In experiments on Fe3Ga (Fm-3m), the ordered moment is 2.5 μB (for Fe). At the PBEsol level, D019 Fe$_{3}$Ga shows a density of states N(E) averaged over approximately E$_{F}$ ± 0.2 eV of 0.771 states/eV per atom, a spin polarization ratio near the Fermi energy of 13.19 % and a largest local spin magnetic moment μ$_{spin}$ of 2.169 μ_B.
According to PBEsol, InAl$_{4}$P$_{2}$Sb$_{3}$ (space group R3m) has a c$_{44}$ of 26.02 GPa, an isotropic Poisson ratio (VRH) of 0.287, a calculated Vickers hardness (empirical relation) of 4.356 GPa, a polycrystalline longitudinal sound velocity of 4.867 km s⁻¹, a transverse wave speed c$_{T}$ in a polycrystalline solid of 2.658 km s⁻¹ and a Θ$_{D}$ (elastic) of 296.3 K.
According to TASK, SrCaNI (space group P$\bar{6}$m2) has a calculated E$_{g}$ of 3.29 eV.
At the r2SCAN level, BaCa$_{3}$O$_{4}$ (space group P6$_{3}$/mmc) shows a ΔE$_{f}$ of -2.88 eV/atom.
At the r2SCAN level, Ca$_{2}$HgNSb (space group P4/mmm) (remark: without LO-TO splitting) shows an ω$_{max}$(Γ) of 418 cm^-1.
According to BLYP, CaPtZn$_{2}$ (space group P4/mmm) (remark: without LO-TO splitting) has an ω$_{max}$(Γ) of 210 cm^-1.
When unstrained MoP (P-6m2) is measured, the highest zone-centre phonon is 409 cm⁻¹ (single crystal, Raman at room temperature). According to PET-OMat-S (machine-learned potential), WC-type MoP (-2% biaxial strain in the (11-20) plane) (remark: without LO-TO splitting) has an ω$_{max}$(Γ) of 420 cm^-1.
At the r2SCAN level, SrCaPt2Ga2 (space group P-3m1) shows a density of 8.139 g cm⁻³, a mean nearest-neighbour distance of 2.755 Å, a lattice parameter a of 4.351 Å, a lattice parameter c of 8.180 Å and an average distance from the Ca site to its 12 nearest neighbors of 3.123 Å.
According to PBEsol, In$_{3}$Ga$_{5}$Sb$_{8}$ (space group P3m1) has a ΔE$_{f}$ of -0.07 eV/atom.
At the r2SCAN level, NaMoIn$_{2}$F$_{6}$ (space group Fm$\bar{3}$m) shows a frequency of the lowest Γ-point optical mode (negative values denote imaginary frequencies) of -59.20 cm^-1.
At the PBEsol level, MoRu$_{2}$RhAl$_{2}$ (space group P4mm) (remark: without LO-TO splitting) shows an ω$_{max}$(Γ) of 344 cm^-1.
According to r²SCAN+rVV10, Mo$_{3}$TaSe$_{6}$Te$_{2}$ (space group P2/m) has an average distance from the Mo site to its 6 nearest neighbors of 2.575 Å.
According to r2SCAN, InAl$_{3}$As$_{2}$Sb$_{2}$ (space group R3m) (on the lattice of InAl3P2Sb2) has a calculated E$_{g}$ of 1.05 eV.
According to SevenNet-0 (machine-learned potential), Gd$_{3}$GaO$_{6}$ (space group Cm) has a Θ$_{D}$ (elastic) of 290.6 K.
At the GFN1-xTB (tight binding) level, Ti$_{2}$Mo$_{2}$S$_{5}$Se$_{3}$ (space group P3m1) (+1.12% shear strain between [11-20] and [1-100]) (remark: doubtful: the gap is so narrow that the bands may be crossed or inverted) shows a calculated direct gap E$_{g}$,dir of 0.460 eV.
At the HSE06 level, Zn$_{2}$ScPd$_{2}$ (space group C2/m) shows a calculated E$_{g}$ of 0.00 eV.